{"compound": "Cr3Si-type Mo3Si", "method": "r2SCAN", "E_f [eV per atom]": -0.33, "observed": "formation enthalpy -116.4 kJ/mol, or -0.3016 eV/atom (298 K, Knudsen effusion)"}
{"compound": "tetragonal Na4Mg3CdZn4Al4S16", "space_group": "I-4", "method": "r2SCAN", "E_f [eV per atom]": -1.28}
{"compound": "monoclinic LaY2BiTa2O12", "space_group": "P2/c", "method": "r2SCAN", "E_f [eV per atom]": -3.09}
{"compound": "hexagonal Y3P", "space_group": "P63/mmc", "method": "PBEsol", "E_f [eV per atom]": -0.75}
{"compound": "tetragonal Y2Hf2Cu2O", "space_group": "I4/mmm", "method": "r2SCAN", "E_f [eV per atom]": -1.00}
{"compound": "L21 Ni2TaAl", "method": "r2SCAN", "E_f [eV per atom]": -0.47}
{"compound": "W2B", "space_group": "I4/mcm", "method": "PBEsol", "E_f [eV per atom]": -0.30, "observed": "formation enthalpy -65.3 kJ/mol (tetragonal C16 CuAl2-type, 298 K)"}
{"compound": "tetragonal LaErIr2", "space_group": "P4/mmm", "method": "PBEsol", "E_f [eV per atom]": -0.64}
{"compound": "tetragonal Zr3P", "space_group": "I-4", "method": "r2SCAN", "E_f [eV per atom]": -0.92}
{"compound": "LiTh2B3N6", "space_group": "C2/c", "method": "PBEsol", "E_f [eV per atom]": -1.33}
{"compound": "orthorhombic ZrTaSi", "space_group": "Fmmm", "method": "r2SCAN", "E_f [eV per atom]": -0.71}
{"compound": "trigonal ZrSi2N4", "space_group": "P-3m1", "method": "r2SCAN", "E_f [eV per atom]": -1.20}
{"compound": "tetragonal Pd8Ge", "space_group": "I4/mmm", "method": "r2SCAN", "E_f [eV per atom]": -0.16}
{"compound": "ZrN", "space_group": "P63/mmc", "method": "r2SCAN", "E_f [eV per atom]": -1.95, "observed": "ZrN (cubic, Fm-3m): formation enthalpy -366 kJ/mol"}
{"compound": "orthorhombic SrCo2O4", "space_group": "Pnma", "method": "PBEsol", "E_f [eV per atom]": -1.59}
{"compound": "orthorhombic Mn3Fe3Co2Ni4", "space_group": "Pmm2", "method": "r2SCAN", "E_f [eV per atom]": -0.19}